Task: estimate the a calculation of masses (PBEsol's bands fitted to HSE06's, with spin-orbit coupling) result for Cu2ZnSiSe4 (space group I-4) (carriers: holes).
Answer: average effective mass of holes with the HSE06 hybrid functional 0.77 m_e, mh* in the lightest direction (HSE06) 0.67 m_e, HSE06 hole effective mass along the heaviest direction 0.83 m_e, m*_DOS,h (HSE06) 0.91 m_e, assured hole density-of-states effective mass (HSE06) 0.66 m_e and p-type Fermi surface complexity factor calculated with the HSE06 hybrid functional 1.3

When MoS2 (P63/mmc) is measured, the hole mass is 0.8 m_e (2H, in the basal plane, 20 K, ARPES).
Task: estimate the a calculation of masses (PBEsol's bands fitted to HSE06's, with spin-orbit coupling) result for moly disulfide (MoS2) (space group P63/mmc, #194).
Answer: average effective mass of holes with the HSE06 hybrid functional 0.62 m_e, p-type Fermi surface complexity factor calculated with the HSE06 hybrid functional 1, m*_DOS,h (HSE06) 0.62 m_e, mh* in the lightest direction (HSE06) 0.54 m_e, HSE06 hole effective mass along the heaviest direction 0.86 m_e and min[E_VB1(k) − E_VB2(k)] for the top two valence bands near the VBM (HSE06) 0.72 eV

Task: estimate the HSE06 with spin-orbit coupling where it matters, averaged at 300 K result for La2CdSnO6 (space group P21/c) (carriers: holes).
Answer: average effective mass of holes with the HSE06 hybrid functional 1.30 m_e

Task: estimate the HSE06 with spin-orbit coupling where it matters, averaged at 300 K result for Ca3PN (space group Pm-3m).
Answer: average effective mass of holes with the HSE06 hybrid functional 0.45 m_e

Task: estimate the a calculation of masses (PBEsol's bands fitted to HSE06's, with spin-orbit coupling) result for WO2 (space group P63/mmc).
Answer: average effective mass of holes with the HSE06 hybrid functional 0.46 m_e, p-type Fermi surface complexity factor calculated with the HSE06 hybrid functional 1.3, m*_DOS,h (HSE06) 0.54 m_e, mh* in the lightest direction (HSE06) 0.34 m_e, HSE06 hole effective mass along the heaviest direction 1.57 m_e and min[E_VB1(k) − E_VB2(k)] for the top two valence bands near the VBM (HSE06) 0.40 eV